Crystal & Space group & Case & Functional & Remark & Result & expt. \\
\hline
Sr₂LaTaO₆ & C2/m, monoclinic & - & AM05 & - & computed E_gap 3.52 eV & - \\
Al₃BP₄ & P6₃mc, hexagonal & - & PET-OMat-S (machine-learned potential) & - & lattice thermal conductivity at room temperature, averaged over x, y and z 56.47 W/m·K; lattice thermal conductivity perpendicular to the c axis at room temperature 53.35 W/m·K; lattice thermal conductivity parallel to c (300 K) 62.70 W/m·K; direction-averaged lattice contribution to the thermal conductivity at room temperature with every element isotopically pure 56.62 W/m·K & - \\
Sn₃Ge₂Si₃ & Cm, monoclinic & - & HSEsol & - & electron band mass 0.15 m₀ & - \\
ZrHf₂Mo & P4/mmm, tetragonal & at the lattice parameters of ZrTi₂Mo & DFT-HSE06 & - & density of states within about 0.2 eV of the Fermi energy 1.094 states/eV per atom; average electron speed at the Fermi level 4.596 10⁵ m/s & - \\
TiNi2Si2 & P4/mbm & on the lattice of MoNi2Si2 & DFT (LDA) & doubtful & total magnetic moment per atom 0.01 μ_B/atom & - \\
Ga2AlSb3 & C2221 & - & DFT (LDA) & - & formation energy per atom -0.17 eV per atom & - \\
RbCs2OCl & P4/mbm & - & RS-DDH & - & onset of the high-absorption region (α ≥ 10/μm) 5.180 eV; reflectivity at 589 nm 6.109 %; real refractive index (589 nm) 1.657; k (589 nm) 0.000; real refractive index (193 nm) 1.749; k (193 nm) 0.260 & - \\
AuCuAl₂Se₄ & I-4, tetragonal & strained +1.12% in shear between [100] and [001] & DFT-HSE06 & - & avg. NN distance r_NN 2.432 angstrom; shortest bond length from Au to its first coordination sphere 2.592 angstrom; distance from gold to the furthest atom in its first coordination sphere 2.620 angstrom & - \\
C & R-3m, rhombohedral & +1.2% uniaxial strain parallel to [0001] & r2SCAN+rVV10 & doubtful: the k-mesh, or the interpolation on it, may be too coarse; without LO-TO splitting & ω_max(Γ) 1613 cm⁻¹ & unstrained C (diamond, Fd-3m): highest zone-centre phonon 1332 cm⁻¹ (single crystal, Raman) \\
HfO₂ & Pmn2₁, orthorhombic & strained +2.25% in shear between [100] and [010] & TM & - & energy relative to the unstrained structure 1.606 meV atom⁻¹; shear stress 2.068 GPa & - \\
In2BiAs & I-42d & - & PET-OMAD-S (machine-learned potential) & - & G_VRH 17.99 GPa; isotropic Young's modulus in the Voigt–Reuss–Hill (VRH) scheme 47.16 GPa; C11 57.06 GPa; C12 34.57 GPa; C13 33.90 GPa; C33 55.40 GPa & - \\
Mg₃O₂Se & Cc, monoclinic & - & mBJ & - & hole effective mass (harmonic mean over directions) 3.175 m₀ & - \\
NiAs-type BaO & P6₃/mmc, hexagonal & -2% (11-20) biaxial strain & DFT-PBEsol & without LO-TO splitting & ω_max(Γ) 439 cm⁻¹ & unstrained BaO (Fm-3m): highest zone-centre phonon 146 cm⁻¹ (infrared TO mode) \\
CoNi8 & I4/mmm & - & EAM (force field) & - & volume 10.9 Å³/atom & - \\
SrLa₂ & I4/mmm, tetragonal & - & vdW-DF3-opt2 & without LO-TO splitting & ω_max(Γ) 108 cm⁻¹ & - \\
Al₃InGa₂As₂P₄ & C2, monoclinic & - & DFT-r2SCAN & - & electron band mass 0.37 m₀ & - \\